## BiAsS3 (010) (P21/c, No. 14)
r²SCAN+rVV10 results
surface energy γ: 0.3 J m⁻²

## LiTa3Ru4 (I4/mmm)
r2SCAN meta-GGA results
volume: 15 Å³ per atom

## Na2Pd2In (Immm, No. 71)
r²SCAN+rVV10 results
incompressibility: 48 GPa

## Ga12O17 (P63mc)
r2SCAN meta-GGA results
net magnetization: 0.0 μ_B/atom

## Ac3AsSe3 (10-10) (R3c, No. 161)
r2SCAN meta-GGA results
surface energy γ: 0.8 J m⁻²

## Al2WO6 (211) (P42/mnm, No. 136)
r²SCAN+U results
surface energy γ: 1.2 J m⁻²

## wurtzite CdO
HSE06 hybrid DFT results
calculated E_gap: 1.1 eV
experiment: CdO (Fm-3m): optical gap = 2.29 eV (polycrystal, direct, Burstein-shifted, electron concentration 0.9 to 1.6e20 cm-3, photocurrent quantum yield spectra)

## Na3Cu(NO3)4 (R-3, No. 148)
r²SCAN+U+rVV10 results
incompressibility: 43 GPa

## CsHf2OTe2 (P4/mmm, No. 123)
r²SCAN+rVV10 results
net magnetization: 0.0 μ_B/atom

## Pd7RhS8 (Pm, No. 6)
r2SCAN meta-GGA results
shear modulus G: 35 GPa
Young's modulus E: 96 GPa

## HfZr2GeO8 (I-42m, No. 121)
HSE06 hybrid DFT results
calculated direct gap E_g^dir: 6.13 eV
calculated band gap with SOC: 5.83 eV
crystal density: 7.16 g/cm3
formation energy with respect to competing phases: 7 meV atom⁻¹

## LiScCo2Sn2 (P-3m1)
r2SCAN meta-GGA results
largest local moment: 1.69 μ_B
J_s: 0.00 T
absolute value of the spin polarization at E_F: 0.00 %
energy gain of the FM state over the most stable alternative spin configuration: -39 meV per magnetic atom

## Sc4NbGe3 (100) (I4/mcm, No. 140)
DFT-LDA results
surface energy γ: 1.8 J m⁻²

## CaZnAsF (P4/nmm, No. 129)
the study of doping limits (r²SCAN, against HSE06's band edges) results
n-type dopability limit below the conduction-band minimum (CBM): 0.86 eV

## K3NaNi4Si4O14 (P312, No. 149)
r²SCAN+U results
shear modulus G: 73 GPa
Young's modulus E: 187 GPa

## Li7O3F (P-3m1, No. 164)
r2SCAN meta-GGA results
calculated E_gap: 5.7 eV

## Mn3Al2Ge3O12 garnet
r²SCAN+U results
crystal density: 4.96 g/cm3
formation energy with respect to competing phases: -13 meV atom⁻¹
experiment: density = 4.95 g/cm³ (garnet, experimental density)

## WONF (Pnma, No. 62)
r²SCAN+rVV10 results
incompressibility: 61 GPa

## β-SiC (110)
r2SCAN meta-GGA results
surface energy γ: 3.2 J m⁻²
experiment: SiC (phase not stated): mean surface energy = 2.8 J/m² (ceramic)

## Rb4TiO4 (C2/c, No. 15)
r2SCAN meta-GGA results
depth of the in-gap state of the self-trapped hole: 1.51 eV
hole self-trapping energy: 0.56 eV
depth of the self-trapped hole level on O: 1.51 eV

## BiO2 (C2/c)
HSE06 with spin-orbit coupling results
bandgap calculated using HSE06 with SOC: 2.33 eV
valence-band-edge spin splitting calculated with HSE06: 0.000 meV
linear-in-k spin-splitting parameter of the valence band edge from HSE06: 0.00 eV Å
relative weight of the Rashba component in the HSE06 valence-band-edge spin texture: 0.00 %
HSE06 spin splitting at the conduction band minimum: 0.000 meV
HSE06 k-linear spin-splitting coefficient at the CBM: 0.00 eV Å
experiment: band gap = 2.0 eV (powder)

## Ni2RuWRe2O11F (P-1)
r2SCAN meta-GGA results
volume: 11 Å³ per atom

## Y2Ti(AsF6)4F6 (C2/m, No. 12)
r2SCAN meta-GGA results
volume: 14 Å³ per atom

## cubic In2O3
r2SCAN meta-GGA results
crystal density: 7.04 g/cm3
formation energy with respect to competing phases: -519 meV atom⁻¹
cohesion energy: 4.51 eV/atom
experiment: density = 7040 kg/m³ (cubic), cohesive energy = 4.46 eV per atom (heats of formation)

## BiCdO2Br (001) (Amm2, No. 38)
r²SCAN+D4 results
surface energy γ: 0.5 J m⁻²

## KHf20HTe8 (Pm)
r2SCAN meta-GGA results
shear modulus G: 20 GPa
Young's modulus E: 49 GPa

## KMn15S15Cl (Cm, No. 8)
r2SCAN meta-GGA results
volume: 22 Å³ per atom

## PbMg4Zn14Sn3Te2O32 (C2), Li on Zn's site
derived from HSE06, and from the study of a defect (r²SCAN, against HSE06's band edges, with one trapped carrier's self-interaction removed) results
depth of the dopant acceptor level from the nearest band edge: 1.15 eV

## Cs5In(CN2)3 (P1), (10-1) surface
r2SCAN meta-GGA results
surface energy γ: 0.2 J m⁻²

## CoGaAl2O6 (R3, No. 146)
r2SCAN meta-GGA results
net magnetization: 0.0 μ_B/atom

## Fe8Pt (I4/mmm)
r2SCAN meta-GGA results
largest local moment: 3.11 μ_B
J_s: 2.37 T
absolute value of the spin polarization at E_F: 54 %
energy gain of the FM state over the most stable alternative spin configuration: 11 meV per magnetic atom

## Ta3SnC2S2 (R-3m, No. 166)
r2SCAN meta-GGA results
crystal density: 10.00 g/cm3
cohesion energy: 6.83 eV/atom
density of states at the Fermi level: 0.248 per eV per atom